Simulation summary

## TaWRu2Co2 in Imm2
PET-OMat-S (machine-learned potential) results
formation energy: 0.0 eV/atom

## InBNP in P3m1
PBEsol results
lowest zone-center optical phonon frequency (negative if imaginary): 126.6 cm⁻¹

## hafnon (hafnium silicate), uniaxially strained by +3.6% along [100]
HSE06@PBE results
theoretical band gap: 7.1 eV
expt.: unstrained HfSiO4 (amorphous): band gap = 6.0 eV

## 2H-gallium arsenide
HSEsol results
remark: doubtful: the result may owe much to the strain of another method's geometry
theoretical band gap: 0.9 eV
expt.: GaAs (zincblende, F-43m): band gap = 1.43 eV

## V3Sb2O8 in P2_1/c
r²SCAN results
net spin moment: 0.4 μB per atom

## MoSb2 in Pnnm, on the lattice of CrSb2
PBEsol results
mean density of states in a window of roughly ±0.2 eV centred on EF: 0.791 states/eV per atom

## B3AlN2As2 in P3m1
PBEsol results
cell volume per atom: 11 Å³ per atom

## ordered Hf0.25Zr0.75O2 in P-4m2
PET-OMat-S (machine-learned potential) results
cell volume per atom: 11 Å³ per atom

## yttrium monoxide in F-43m, (110) plane strained biaxially by +2%, remaining dimensions unchanged
SCAN results
mean density of states in a window of roughly ±0.2 eV centred on EF: 0.786 states/eV per atom
avg. Fermi velocity vF: 3.839 10⁵ m/s

## ordered W0.5Mo0.5Te2, 2D sheet
LDA results
ionization potential (IP): 5.1 eV

## ordered Hf0.5Zr0.5O in P321
PBE results
remark: doubtful: it includes the strain energy of another functional's geometry
formation energy: -2.6 eV/atom

## WGeSi in Cmmm
PBE results
cell volume per atom: 15 Å³ per atom

## Pt2Ni6GeSi7 in Pm, -2% biaxial strain in the (001) plane
SevenNet-0 (machine-learned potential) results
energy difference ΔE with respect to the unstrained lattice: 5.023 meV per atom
mean in-plane stress (negative in compression): -3.071 GPa

## TiBiO3 in Pm-3m
LDA results
mean density of states in a window of roughly ±0.2 eV centred on EF: 0.487 states/eV per atom
G_VRH: 54.54 GPa
isotropic Young's modulus in the Voigt–Reuss–Hill (VRH) scheme: 150.5 GPa
elastic constant C11: 337.1 GPa
elastic constant C12: 144.0 GPa
elastic constant C44: 36.48 GPa

## B2NP in Pmm2, at 1.5 GPa
mBJ results
hole effective mass mh* harmonically averaged over directions: 0.527 m_e

## La8Te in P-62m
PBEsol results
lattice parameter a: 9.578 angstrom
lattice constant c: 3.829 angstrom
theoretical density: 6.762 g/cm3
average nearest-neighbour interatomic distance: 3.376 angstrom
d_min(Te–first shell): 3.225 angstrom
longest Te bond length in the first coordination shell: 3.829 angstrom

## Nb3Sn in Pm-3m
PBE results
cell volume per atom: 19 Å³ per atom
expt.: Nb3Sn (Pm-3n): volume = 18.49 Å³/atom (diffraction)

## Zr7N4O8 in P-1
PBE0@PBE results
theoretical band gap: 4.8 eV

## ordered CoNiSi0.75Ge0.25 in Pm, +2% strain along the [010] axis, no transverse cell relaxation
PBE results
mean density of states in a window of roughly ±0.4 eV centred on EF: 0.794 states/eV per atom
energy difference ΔE with respect to the unstrained lattice: 4.633 meV per atom
σ (uniaxial, tension positive): 6.503 GPa

## ordered InSe0.75S0.25 in P3m1
PET-OMat-S+D3(BJ) (machine-learned potential) results
bulk modulus K: 27 GPa

## CuInAl4S8 in R3m, (11-20) plane strained biaxially by -1.5%, remaining dimensions unchanged
PBE results
average nearest-neighbour interatomic distance: 2.319 angstrom
d_min(Al–first shell): 2.290 angstrom
longest Al bond length in the first coordination shell: 2.541 angstrom

## Cd2ZnTe3 in Cm, uniaxially strained by -0.5% along [001]
BLYP+D3 results
hole effective mass mh* harmonically averaged over directions: 0.159 m_e
energy difference ΔE with respect to the unstrained lattice: 0.094 meV per atom
σ (uniaxial, tension positive): -0.178 GPa

## VW2NbS8 in P3m1
PBE+D3(BJ) results
cell volume per atom: 17 Å³ per atom

## ordered Cd0.125Hg0.25Zn0.625Se in Pm
PET-OMat-S (machine-learned potential) results
remark: without LO-TO splitting
maximum zone-center phonon frequency (no LO-TO splitting): 211 cm⁻¹

## 2H-copper indium oxide in P6_3/mmc
r²SCAN+rVV10 results
lowest zone-center optical phonon frequency (negative if imaginary): 35.99 cm⁻¹

## C15 ZrZn2 in Fd-3m
optB88-vdW results
mean density of states in a window of roughly ±0.2 eV centred on EF: 1.244 states/eV per atom

## ordered Hg0.5Zn0.5Te in P-4m2
r²SCAN results
remark: doubtful: it includes the strain energy of another functional's geometry
formation energy: -0.4 eV/atom

## Fe4CoPdNi2 in Amm2, (001)-plane biaxial strain: +1.5%
PBEsol results
longest Fe bond length in the first coordination shell: 2.660 angstrom
out-of-plane strain normal to (001): -1.233 %

## Ge2Si in I-4m2, (110) plane strained biaxially by +2%, remaining dimensions unchanged
GFN1-xTB (tight binding) results
remark: doubtful: the gap is so narrow that the bands may be inverted
average electron effective mass: 0.32 m_e

## CuGaPCl in R3m
PBE results
cell volume per atom: 21 Å³ per atom

## Li2PdIn in F-43m, on the lattice of Li2PdAl
vdW-DF2 results
theoretical band gap: 0.0 eV

## ScYO3 in R3c
mBJ results
theoretical minimum direct energy gap: 5.811 eV